SrSc2S4 (No. 63) by r²SCAN → electron effective mass m* 0.61 m_e
Cs3CuSn4 (No. 59) by r²SCAN → electric field gradient (EFG) Vzz at copper nuclei -6.76 ×10²¹ V/m², EFG asymmetry parameter η at the Cu site 0.12, magnitude of the Cu quadrupole coupling constant 36.0 MHz, highest-frequency Cu NQR line 18.0 MHz
BaMo3(BO3)4 (No. 5) by r2SCAN+U → K0 154 GPa
C4H6AgN3O3S (P-1) by r2SCAN+rVV10 → E(VB) − E(VB−1) 0.01 eV
tetragonal TlInSe2 (No. 140) by r2SCAN+rVV10 → ab-plane hole mass 0.36 m_e, hole effective mass along c 1.6 m_e
NaFeP2O7-II by r2SCAN+U → cell volume per atom 11.8 A^3/atom; vs measured: volume = 11.52 Å³/atom (300 K, diffraction)
Rb4AmF10 (C2/m) by r2SCAN shifted to the HSE06 gap → zero-frequency electronic refractive index 1.55, ε_inf 2.42, refractive index at 589 nm 1.60, birefringence in the long-wavelength limit 0.078, birefringence value (Δn) at λ = 589 nm 0.095, direct absorption edge (α = 1 μm⁻¹) 3.31 eV
C7H5Cl2NO2 (No. 19) by r2SCAN+rVV10 → hole effective mass along c 13 m_e, hole effective mass along the b axis 14 m_e, hole effective mass along the a axis 16 m_e
YScIr2Ge4 (No. 71) by r²SCAN → L* (CIELAB colour) 73, redness (a*) -1, b* value -1, colour coordinate C* (CIELAB) 1
SbAsSe3 (P21/m) by r2SCAN+rVV10 → shortest As–Se bond length 2.44 angstrom, shortest Sb–Se bond length 2.57 angstrom
BaCdP (No. 12) by r2SCAN+rVV10 shifted to the HSE06 gap → calculated absorption threshold measured from the band-gap energy 0.29 eV, direct absorption edge (α = 10 μm⁻¹) 2.10 eV, linear absorption coefficient (direct transitions, 589 nm) 10 per μm, ideal solar conversion efficiency of a 0.5 micron thick PV cell without phonon-assisted absorption 20.6 %
La4CICl4 (C2/m) by r2SCAN+rVV10 → cell volume per atom 30.1 A^3/atom
eta-MgZn2 (No. 194) by r²SCAN → interband ε2 at 3 eV 11, interband ε2 at 5 eV 2.0
C17H9Cl2NO3Pb (P-1) by r2SCAN+rVV10 → number of electrons in occupied 6p states per Pb atom 1.0, centroid of the occupied Pb 6p PDOS (E_VBM = 0) -2.39 eV, number of electrons in occupied 2p states per C atom 2.7, centroid of the occupied C 2p PDOS (E_VBM = 0) -5.34 eV, number of electrons in occupied 2p states per O atom 4.4, centroid of the occupied O 2p PDOS (E_VBM = 0) -4.87 eV
Ti6AuZn (No. 200) by r²SCAN → mean Bader basin volume V_Bader of Ti 13.5 Å3, mean Bader basin volume V_Bader of Au 27.5 Å3, mean Bader basin volume V_Bader of Zn 22.0 Å3
La8RhIr3Au3 (No. 166) by r²SCAN → La 5d projected DOS at the Fermi level (states/eV per La atom) 0.50, La 4f projected DOS at the Fermi level (states/eV per La atom) 0.055, Rh 4d projected DOS at the Fermi level (states/eV per Rh atom) 0.076, Ir 5d projected DOS at the Fermi level (states/eV per Ir atom) 0.082, Au 5d projected DOS at the Fermi level (states/eV per Au atom) 0.022